DFT results

Within HSE06, Sm$_2$MgS$_4$ (space group Fd$\bar{3}$m, #227) (remark: 4f levels left out) is found to have a calculated E$_g$ (direct) of 2.48 eV and a calculated band gap with SOC of 2.43 eV.
wurtzite lithium chloride was studied in HSE06+D3, where its calculated E$_g$ (direct) equals 7.56 eV, its volumetric mass density equals 1.82 g/cm3 and its formation energy with respect to competing phases equals 24 meV/atom. Experimentally, LiCl (Fm-3m) has a density of 2.068 g/cm³ (single crystal, 295 K). Experimentally, LiCl (NaCl structure, Fm-3m) has a band gap of 9.4 eV.
Within r²SCAN, CuZn3InS5 (space group Cm) is found to have a calculated E$_g$ (direct) of 0.60 eV.
Within HSE06, Ag$_2$InGaO$_4$ (space group P$\bar{3}$m1, #164) is found to have a calculated E$_g$ (direct) of 2.78 eV and a calculated band gap with SOC of 1.76 eV.
KNaSe (space group Pnma, #62) was studied in HSE06, where its calculated E$_g$ (direct) equals 3.13 eV and its calculated band gap with SOC equals 3.02 eV.
Cs$_2$Te$_3$ (space group Cmc2$_1$, #36) was studied in HSE06, where its calculated E$_g$ (direct) equals 1.35 eV, its calculated band gap with SOC equals 1.21 eV, its volumetric mass density equals 4.53 g/cm3 and its formation energy with respect to competing phases equals -24 meV/atom.
WTeO6 (space group P21/c) was studied in HSE06, where its calculated E$_g$ (direct) equals 3.45 eV and its calculated band gap with SOC equals 3.42 eV.
Within r2SCAN+U, LiGe$_2$VO$_6$ (space group P2$_1$/c, #14) is found to have a calculated E$_g$ (direct) of 1.75 eV.
BiTaO$_4$ (bismuth tantalate) (space group P$\bar{1}$, #2) was studied in HSE06, where its calculated E$_g$ (direct) equals 4.20 eV and its calculated band gap with SOC equals 3.80 eV. As measured, it has a band gap of 2.77 eV (powder, UV-visible diffuse reflectance).
Within HSE06, NaGdO$_2$ (space group R$\bar{3}$m, #166) is found to have a calculated E$_g$ (direct) of 5.64 eV.
Sr$_2$TmInSe$_5$ (space group Cmc2$_1$, #36) was studied in HSE06 (remark: 4f levels left out), where its calculated E$_g$ (direct) equals 2.25 eV.
Sc$_{11}$Ga$_{20}$MoO$_{48}$ (space group F222, #22) was studied in HSE06, where its calculated E$_g$ (direct) equals 2.09 eV.